| Formula | Symmetry | System | Functional | Result | measured |
|---|---|---|---|---|---|
| B2 C1 O1 | I-42d, #122 | at 2.5 GPa | vdW-DF2 | V/N 7 Å³ per atom | - |
| magnesium cadmium zinc sulfide (Mg2CdZn2S5) | I-4m2, #119 | - | HISS | V/N 22 Å³ per atom | - |
| rubidium cadmium chloride (RbCdCl3) | P63/mmc, #194 | +1.5% biaxial strain in the (10-10) plane, other dimensions held | hybrid DFT (HSE06) | mean nearest-neighbour distance 2.847 Å; shortest Cl–neighbor distance in the first coordination shell 2.642 Å; maximum first-shell bond length around chlorine 2.648 Å | - |
| intermetallic BaPdZn2 | R-3m, #166 | - | PET-OMAD-S (machine-learned potential) | softest optical mode frequency at q = 0 (negative if unstable) 58.82 cm-1 | - |
| intermetallic HfPdIn2 | P4/mmm, #123 | - | DFT (r2SCAN) | V/N 19 Å³ per atom | - |
| RbAuS | Cmcm | - | DFT-PBEsol | V/N 29 Å³ per atom | volume 29.63 Å³/atom (diffraction) |
| LaYO2Te | I4mm | - | DFT-PBEsol | low-frequency dielectric constant 22 | - |
| Zr6Si2P | P-62m | - | DFT-PBEsol | E_form -0.9 eV atom⁻¹ | - |
| intermetallic Cd2Ag3 | Immm, #71 | -4.5% uniaxial strain along [001] | optB88-vdW | average DOS within approximately ±0.2 eV of the Fermi level 0.279 states/eV per atom; E_strain 8.928 meV/atom; stress along the uniaxial loading direction (positive for tension) -3.870 GPa | - |
| Cd1 P2 Si1 | I-42d, #122 | - | hybrid DFT (HSE06) | computed E_g 2.0 eV | band gap 2.2 eV (chalcopyrite, 0 K) |
| Hg1 S1 Se1 Zn1 | P3m1, #156 | +1% biaxial strain in the (0001) plane | ωB97X | computed min. direct gap 5.006 eV | - |
| ordered Zr0.5Ti0.5S2 | P2/m, #10 | - | PBEsol+DMFT | largest long-lived d-shell local moment in the paramagnetic state 0.019 μB; largest instantaneous d-shell magnetic moment 1.427 μB | - |